Computed values

We ran r²SCAN on Be2Ni3Ho (P6/mmm) (remark: 4f levels left out) and found that its computed E_gap is 0.0 eV.
We ran r²SCAN on Ca2GaIrO6 (P21/c) and found that its computed E_gap is 0.3 eV.
We ran r2SCAN+rVV10 on the (01-13) Y2TeS2 surface (P-3m1) and found that its surface energy is 0.7 J/m^2.
When Bi2Sn4Se7 (C2/m) is calculated with r2SCAN+rVV10, the r2SCAN full-QHA average linear CTE at 300 K is 28.8 10⁻⁶/K, the r²SCAN fraction of the positive part of CTE(300 K) compensated by modes with γ_i < 0 is 2 % and the product of the modulus of elasticity E and the squared mean coefficient of linear thermal expansion at 300 K from r2SCAN with van der Waals corrections is 20.4 J/(m³ K²).
We ran Boltzmann equation in r2SCAN on Lu4Hf3O12 (P-1) (temperature: 300) and found that its isotropic average of the lattice thermal conductivity tensor at 300 K (Boltzmann transport, r2SCAN meta-GGA) is 5.88 W m⁻¹ K⁻¹, its κ_lat along the lowest-conductivity axis (T = 300 K, r²SCAN) is 4.83 W m⁻¹ K⁻¹, its κ_L anisotropy (max/min) at 300 K from the r²SCAN phonon BTE is 1.41, its mean relative phonon linewidth at 300 K (BTE, r2SCAN) is 2.11 % and its relative coherence contribution to the lattice thermal conductivity at 300 K (BTE, r2SCAN) is 7.82 %.
When Ga2AlN3 (Imm2) is calculated with AMSET without the carriers' screening of phonons (r2SCAN's bands fitted to HSE06's, with spin-orbit coupling), the μ_h (AMSET, 600 K) is 14 cm²/Vs, the p-type PF_max (AMSET, 600 K) is 18.2 μW/(cm K²), the thermoelectric power from AMSET for 10¹⁹ holes/cm³ at 600 K is 490 μV/K, the p-type zT_max at 600 K for an assumed κ_lat is 0.70, the second-best-axis μ_p at 600 K computed with AMSET is 12 cm²/Vs and the 1/τ_POP (holes, pure crystal, 600 K) is 102.3 per ps.
We ran r²SCAN on zinc tantalate (ZnTa2O6) (P4_2/mnm) and found that its atomic volume is 11 Å³ per atom. Measurements on ZnTa2O6 (Pbcn) find a volume of 11.32 Å³/atom (diffraction).
We ran r²SCAN on ScZnCuTe3 (C2/m) and found that its atomic volume is 27 Å³ per atom.
We ran r2SCAN+U on BiFeB2O6 (R-3) and found that its density is 5.85 g/cc and its energy above the convex hull of competing phases is 11 meV atom⁻¹.
We ran r²SCAN on Ta2Co (I4/mcm) and found that its ΔH_f is -0.2 eV/atom.
We ran r²SCAN on BeNi2Si (Fm-3m) and found that its atomic volume is 10 Å³ per atom.
We ran r2SCAN+U on Co2P5O15 (P2/c) (remark: the magnetic order is undecided) and found that its magnetization M is 0.0 μB/atom.
When Y3Te4 (R3m) is calculated with r²SCAN, the intermediate principal plasma energy normalized to the largest is 1, the flat-surface solar absorptance is 68 %, the −ε′/ε″ (1550 nm) is 0.00, the optical reflectivity at a wavelength of 1550 nm is 44 % and the difference in reflectivity between polarization directions at a wavelength of 1550 nm is 2 points.
We ran r2SCAN with the gap of HSE06, with independent particles on h-yttrium indate and found that its maximum principal index of refraction at λ = 450 nm is 2.04.
We ran r²SCAN on the (100) surface of L12 MnPd3 (Pm-3m) and found that its surface energy is 1.7 J/m^2.
We ran r²SCAN on GdFeO3-type RhBiO3 and found that its energy separation to the next conduction band at the CBM is 0.24 eV, its minimum VB1–VB2 splitting over states near the VBM is 0.00 eV, its effective hole mass m_h* along the direction of smallest mass is 1.53 m_e, its hole effective mass in the heaviest direction is 1.95 m_e, its depth of the highest opposite-spin valence state below the valence band maximum is 0.00 eV and its separation ΔE between the top valence band and the next lower band at the hole band edge is 0.28 eV.